YLuO3 (space group R32), -2% biaxial strain in the (11-20) plane by GGA-PBE → energy relative to the unstrained cell 8.780 meV/atom, mean in-plane stress, positive in tension -4.767 GPa
cubic Ru (space group Fm-3m, cubic) by LDA → elastic constant C44 286.6 GPa, Poisson's ratio (Hill average) 0.249, longitudinal speed of sound in a polycrystal 7.142 km/s, transverse speed of sound in a polycrystal 4.128 km/s, elastic Debye temperature 578.0 K; vs experimental value: Ru (hcp, P63/mmc): Poisson's ratio = 0.25, longitudinal speed of sound = 6530 m/s (293 K), transverse speed of sound = 3740 m/s; Ru (hexagonal, P63/mmc): Debye temperature = 600 K (approximate)
monoclinic ScTaO4 (scandium tantalum oxide) (space group C2/c, monoclinic) by GGA-PBEsol (remark: doubtful: it includes the strain energy of another functional's geometry) → formation energy -3.24 eV per atom
NiZnAl2 (space group P21/m), +2% biaxial strain in the (010) plane by PET-OMat-S (machine-learned potential) → energy relative to the unstrained cell 6.180 meV/atom, mean in-plane stress, positive in tension 3.499 GPa
cubic TlO4Cl (space group F-43m, cubic), biaxially strained by +2.25% in the (110) plane by LDA → calculated band gap 4.49 eV
hexagonal SbVAs2F2 (space group P-6m2, hexagonal) by LDA → density of states within about 0.2 eV of the Fermi level 0.372 states/eV per atom
monoclinic Fe4CoNi intermetallic (space group Pm, monoclinic) by GGA-PBEsol → magnetic moment 2.04 μB per atom
cubic Mo6PtAl intermetallic (space group Pm-3, cubic) by RPBE (remark: doubtful) → density of states within about 0.2 eV of the Fermi level 0.631 states/eV per atom
trigonal ordered BiTe0.5Se0.5 (space group P3m1, trigonal) by SevenNet-0+D3(BJ) (machine-learned potential) → elastic constant C44 19.35 GPa
tetragonal TaRe intermetallic (space group P4/nmm, tetragonal) by GGA-PBE → density of states within about 0.2 eV of the Fermi level 0.667 states/eV per atom, mean Fermi velocity 3.639 10⁵ m/s, Drude plasma energy (mean over directions) 4.781 eV, Drude plasma energy (in the basal plane) 5.073 eV, Drude plasma energy (along c) 4.135 eV, resistivity times mean free path, ρλ (mean over directions) 10.84 10⁻¹⁶ Ω m²
cubic CaZrO3, initialized in Pm-3m symmetry by MACE-MPA-0+D3(BJ) (machine-learned potential) → formation energy -3.29 eV per atom; vs experimental value: CaZrO3 (Pnma): formation enthalpy = -1767 kJ/mol (298 K, Kubaschewski's thermochemical tables)
monoclinic NbMoPt2 intermetallic (space group Pm, monoclinic), biaxially strained by +1% in the (001) plane by GGA-PBEsol → density of states within about 0.2 eV of the Fermi level 0.872 states/eV per atom, energy relative to the unstrained cell 3.722 meV/atom, mean in-plane stress, positive in tension 4.126 GPa